Formula  Space group  System  expt.  Theory  Remark  Result
BaAuAlF6  P312  at 1.5 GPa  -  evGW0@r2SCAN  -  theoretical smallest valence-to-conduction band gap at the same k-point 5.330 eV
Ta4Ir5P5  No. 82  at a pressure of 4 GPa  -  DFT (PBEsol)  -  theoretical smallest valence-to-conduction band gap at the same k-point 0.972 eV
Pb6S2SeTe3  C2/m  -  -  MN12-SX  -  theoretical smallest valence-to-conduction band gap at the same k-point 1.339 eV; optical transition energy (median) 3.078 eV
chalcopyrite AgAlS2  I-42d  +1.5% shear strain between [110] and [001]  AgAlS2 (I-42d): band gap = 3.19 eV (the energy of the direct band-edge exciton, at 300 K, by thermoreflectance spectroscopy, on a single crystal)  DFT (r2SCAN)  -  theoretical smallest valence-to-conduction band gap at the same k-point 2.516 eV
Cu4Ge2TeSSe4  Cm  -  -  DFT (r2SCAN)  doubtful: the gap is so narrow that the bands may be crossed or inverted  theoretical smallest valence-to-conduction band gap at the same k-point 0.111 eV
AlBN2  No. 187  -  -  GW (G0W0@HSE06)  -  theoretical smallest valence-to-conduction band gap at the same k-point 4.712 eV
C8H14O6Se2  No. 2  -  -  HSE06+D3  -  theoretical smallest valence-to-conduction band gap at the same k-point 5.992 eV
Mg2ZrPbO6  No. 146  +2% equibiaxial strain in (0001)  -  DFT (PBEsol)  -  theoretical smallest valence-to-conduction band gap at the same k-point 2.155 eV